Formula & Space group & System & Method & Remark & Result & measured \\
\hline
orthorhombic Cs$_2$PdH$_2$ & Pnnm, orthorhombic & neutral H vacancy (V$_\text{H}$), 30-atom cell & HISS & - & theoretical largest spacing between adjacent energy levels near the Fermi level 1.205 eV; theoretical E$_{LUMO}$ − E$_{HOMO}$ 1.205 eV; total magnetic moment per cell 1 μ_B & - \\
cubic GaN & - & substitutional Ru impurity at the Ga site (Ru$_\text{Ga}$), 1 in 16 & GGA-PBEsol & - & theoretical largest spacing between adjacent energy levels near the Fermi level 1.293 eV; theoretical E$_{LUMO}$ − E$_{HOMO}$ 0.000 eV & undoped GaN (zincblende, F-43m): band gap 3.24 eV (300 K, direct) \\
orthorhombic BaP$_2$O$_4$H$_4$ & Ccce, orthorhombic & substitutional F impurity at the O site (F$_\text{O}$), 1 in 16 & r2SCAN0 & doubtful & theoretical largest spacing between adjacent energy levels near the Fermi level 4.123 eV & - \\
orthorhombic K$_2$PdO$_2$ & Cmc2$_1$, orthorhombic & neutral Pd vacancy (V$_\text{Pd}$), 30-atom cell & r2SCAN+D3(BJ) & - & theoretical largest spacing between adjacent energy levels near the Fermi level 1.397 eV; theoretical E$_{LUMO}$ − E$_{HOMO}$ 0.000 eV & - \\
MgCd2Zn5O8 & Pm & neutral O vacancy (site 3 of 8), 32-atom cell & DD-r2SCANH & - & theoretical largest spacing between adjacent energy levels near the Fermi level 2.803 eV; theoretical E$_{LUMO}$ − E$_{HOMO}$ 2.803 eV & - \\
monoclinic ordered Mg$_{0.75}$Zn$_{0.25}$O & C2/c, monoclinic & neutral Mg vacancy (V$_\text{Mg}$) (site 1 of 2), 32-atom cell & HSE & - & theoretical largest spacing between adjacent energy levels near the Fermi level 4.384 eV; theoretical E$_{LUMO}$ − E$_{HOMO}$ 0.000 eV; total magnetic moment per cell 2 μ_B; maximum local spin moment 0.230 μ_B & - \\
cubic Co$_4$B$_6$O$_{13}$ & I$\bar{4}$3m, cubic & - & HSE & not the ground state & theoretical largest spacing between adjacent energy levels near the Fermi level 4.587 eV; theoretical E$_{LUMO}$ − E$_{HOMO}$ 4.587 eV; maximum local spin moment 2.625 μ_B & - \\
orthorhombic ordered ZnSe$_{0.5}$Te$_{0.5}$ & Pmm2, orthorhombic & substitutional Sb impurity at the Se site (Sb$_\text{Se}$) (site 2 of 2), 1 in 6 & SCAN+rVV10 & - & theoretical largest spacing between adjacent energy levels near the Fermi level 0.880 eV; theoretical E$_{LUMO}$ − E$_{HOMO}$ 0.000 eV & undoped ZnSe0.5Te0.5 (alloy, F-43m): band gap 2.3 eV \\
tetragonal KCuC$_2$ & P4$_2$/mmc, tetragonal & neutral C vacancy (V$_\text{C}$), 32-atom cell & r²SCAN & - & theoretical largest spacing between adjacent energy levels near the Fermi level 1.504 eV; theoretical E$_{LUMO}$ − E$_{HOMO}$ 1.504 eV & - \\
monoclinic FePO$_4$ & C2, monoclinic & - & DD-RSH-CAM & - & theoretical largest spacing between adjacent energy levels near the Fermi level 8.021 eV; theoretical E$_{LUMO}$ − E$_{HOMO}$ 8.021 eV; maximum local spin moment 4.303 μ_B & FePO4 (Pnma): ordered moment 4.15 μB (for Fe, at 2 K, by neutron diffraction, on a powder) \\
2H-AgAlO$_2$ & - & - & HSE12s & - & theoretical largest spacing between adjacent energy levels near the Fermi level 3.140 eV; theoretical E$_{LUMO}$ − E$_{HOMO}$ 3.140 eV & AgAlO2 (Pna21): band gap 2.83 eV \\
wurtzite InAs & - & substitutional Li impurity at the In site (Li$_\text{In}$), 1 in 18 & HSE & - & theoretical largest spacing between adjacent energy levels near the Fermi level 0.521 eV; theoretical E$_{LUMO}$ − E$_{HOMO}$ 0.000 eV & InAs (wurtzite, P63mc): band gap 0.48 eV (nanostructure, 10 K, polarized photocurrent spectroscopy) \\
orthorhombic In$_6$AlSb$_7$ & Imm2, orthorhombic & - & B1WC & - & theoretical largest spacing between adjacent energy levels near the Fermi level 0.434 eV; theoretical E$_{LUMO}$ − E$_{HOMO}$ 0.434 eV & - \\
monoclinic Si$_6$CGe$_5$ & C2, monoclinic & substitutional Sn impurity at the Si site (Sn$_\text{Si}$) (site 2 of 3), 1 in 24 & HSE & doubtful: the cell isn't fully relaxed & theoretical largest spacing between adjacent energy levels near the Fermi level 0.718 eV; theoretical E$_{LUMO}$ − E$_{HOMO}$ 0.718 eV & - \\
MgAgCl3 & R-3 & neutral Cl vacancy, 40-atom cell & r²SCAN & - & theoretical largest spacing between adjacent energy levels near the Fermi level 1.558 eV; theoretical E$_{LUMO}$ − E$_{HOMO}$ 0.640 eV & - \\
Hf5S6Se2Te2 & Cm & neutral Te vacancy (site 1 of 2), 30-atom cell & vdW-DF2 & - & theoretical largest spacing between adjacent energy levels near the Fermi level 0.448 eV; theoretical E$_{LUMO}$ − E$_{HOMO}$ 0.000 eV & - \\